First-principles data

Task: estimate the PBEsol result for Sc2PtGa (P4/mmm, No. 123) (fixed Sc2CoGa cell).
Answer: electronic DOS in a window of about ±0.2 eV centered on the Fermi energy 0.529 states/eV per atom, mean magnitude of the group velocity on the Fermi surface 3.989 10⁵ m/s, polycrystalline Poisson's ratio ν (Hill average) 0.367, aggregate compressional wave velocity VP 4.791 km s⁻¹, transverse elastic wave velocity in the polycrystal 2.198 km s⁻¹ and elastic Debye temperature θD 289.7 K

Task: estimate the HSE06 result for HgTa2O6 (P4_2/mnm, No. 136) (biaxially strained by +3% in the (001) plane, cell otherwise fixed).
Answer: average nearest-neighbor distance ⟨dNN⟩ 2.047 Å, d_min(Ta–first shell) 2.001 Å and longest Ta–X distance (X = first-shell neighbor) 2.029 Å

Q: What does r2SCAN give for Co3Pd (Pmmn)?
A: The electronic DOS in a window of about ±0.2 eV centered on the Fermi energy is 0.524 states/eV per atom, the spin polarisation near the Fermi level is -60.16 % and the maximum site-projected spin moment is 1.961 μB.

Task: estimate the HSE06 result for CsSc5S8 (C2/m, No. 12).
Answer: computed VBM–CBM gap 2.54 eV

Q: What does r2SCAN give for CsScCdCl6 (P312, No. 149) (remark: doubtful)?
A: The direction-averaged hole mass mh (harmonic mean) is 6.809 m_0.

Task: estimate the PBEsol+U result for MgV2O5 (Cmcm, No. 63).
Answer: maximum site-projected spin moment 1.032 μB

Task: estimate the PBEsol result for TiNi4In3 (I4/mmm, No. 139).
Answer: heat of formation -0.27 eV atom⁻¹

Task: estimate the HSE06 result for Ca2Al3Ga5 (Amm2, No. 38) (+2% isotropic strain within the (010) plane).
Answer: computed VBM–CBM gap 0.00 eV

Task: estimate the SevenNet-0 (machine-learned potential) result for Sr2CdSeO6 (Fm-3m, No. 225) (fixed Ba2CdSeO6 cell).
Answer: C11 140.4 GPa, C12 58.67 GPa and C44 -7.19 GPa

Q: What does MACE-MPA-0 (machine-learned potential) give for AgZn2AlTe4 (I-42m, No. 121)?
A: The C44 is 24.09 GPa, the polycrystalline Poisson's ratio ν (Hill average) is 0.318, the aggregate compressional wave velocity VP is 3.489 km s⁻¹, the transverse elastic wave velocity in the polycrystal is 1.801 km s⁻¹ and the elastic Debye temperature θD is 191.7 K.

Task: estimate the PBEsol+D3(BJ) result for ε-InSe.
Answer: B0 35 GPa
In experiments on InSe (3-layer polytype, R3m), the bulk modulus is 35 GPa (ultrasonic measurement).

Task: estimate the PBEsol result for Pb4Mg2Se5Te (P-3m1).
Answer: atomic volume 26.6 Å³ per atom

Q: What does PET-OMat-S+D3(BJ) (machine-learned potential) give for CClN (Pmmn, No. 59) (at 3 GPa) (remark: without LO-TO splitting)?
A: The top zone-centre optical mode is 2256 cm⁻¹.
As measured, CClN (Pmmn) at ambient pressure has a highest zone-centre phonon of 2210 cm⁻¹ (polycrystal, 78 K, Raman).

Q: What does PET-OMat-S (machine-learned potential) give for Sr2CoCuP2 (P-6m2, No. 187)?
A: The B0 is 66 GPa.

Task: estimate the PBEsol0 result for BeCd3TeS3 (Amm2, No. 38) (fixed BeHg3TeS3 cell).
Answer: computed direct gap Eg,dir 2.501 eV and 50th-percentile optical transition energy 6.966 eV

Task: estimate the WC result for InSeBr (P3m1, No. 156) (remark: doubtful).
Answer: direction-averaged hole mass mh (harmonic mean) 0.479 m_0

Task: estimate the r2SCAN result for ZrCo2Al (Fm-3m, No. 225).
Answer: heat of formation -0.53 eV atom⁻¹

Task: estimate the r2SCAN result for Ru9Ni (P-6m2, No. 187) (-1.2% isotropic strain within the (0001) plane).
Answer: out-of-plane strain normal to (0001) 0.684 %

Task: estimate the MS0 result for YZrCo2 (P4/mmm).
Answer: electronic DOS in a window of about ±0.2 eV centered on the Fermi energy 0.473 states/eV per atom, mean magnitude of the group velocity on the Fermi surface 5.565 10⁵ m/s, spin polarisation near the Fermi level 36.55 % and maximum site-projected spin moment 1.315 μB

Task: estimate the PBEsol result for HfCd (P4/nmm, No. 129).
Answer: B0 94 GPa

Q: What does PBEsol give for CaPb2S3 (I4/mmm)?
A: The C13 is 18.43 GPa, the C33 is 142.2 GPa, the C44 is 19.58 GPa, the polycrystalline Poisson's ratio ν (Hill average) is 0.268, the aggregate compressional wave velocity VP is 4.115 km s⁻¹ and the transverse elastic wave velocity in the polycrystal is 2.317 km s⁻¹.

Task: estimate the r2SCAN result for pyrochlore La2Sn2O7 (+1.5% uniaxial strain parallel to [110]).
Answer: atomic volume 14.1 Å³ per atom

Q: What does HSE06 give for Ba2FeTaO6 (P4/mmm, No. 123) (-1.6% isotropic strain within the (001) plane) (remark: not the ground state)?
A: The magnetic moment per atom is 0.50 μ_B/atom.

Task: estimate the PBEsol result for Sr2CaGa2P4 (P1, No. 1) (+1.5% uniaxial strain parallel to [100]).
Answer: direction-averaged hole mass mh (harmonic mean) 0.310 m_0, strain energy per atom 0.878 meV per atom and σ (uniaxial, tension positive) 0.843 GPa

Task: estimate the r2SCAN-L result for Ni5AuIn2 (I4/mmm) (remark: doubtful).
Answer: spin polarisation near the Fermi level -40.51 %

Q: What does MACE-MPA-0 (machine-learned potential) give for Cu3BiTe4 (P-43m, No. 215)?
A: The lowest zone-center optical phonon frequency (negative if imaginary) is 35.81 cm⁻¹.

Task: estimate the mTASK result for C10H4Cl2N2S (P-1, No. 2) (at 1.5 GPa) (remark: doubtful).
Answer: electron effective mass 2.42 m_0

Q: What does AM05 give for YPd2Ge2 (I4/mmm, No. 139) (remark: doubtful: it includes the strain energy of another functional's geometry)?
A: The heat of formation is -0.82 eV atom⁻¹.

Q: What does vdW-DF2 give for Zr3NiLiCuAl3 (P-62c) (at 6 GPa)?
A: The atomic volume is 16.5 Å³ per atom.

Q: What does PBEsol+DMFT give for MoAu3Te4 (P-43m, No. 215)?
A: The computed VBM–CBM gap is 0.00 eV.

Q: What does evGW0@PBEsol give for an ultrathin sheet of Ge2SeTe (isotropic in-plane strain of -0.75%)?
A: The computed direct gap Eg,dir is 0.909 eV.

Q: What does LDA give for C3FN (P2_1/m, No. 11) (at 3 GPa)?
A: The direction-averaged hole mass mh (harmonic mean) is 3.112 m_0.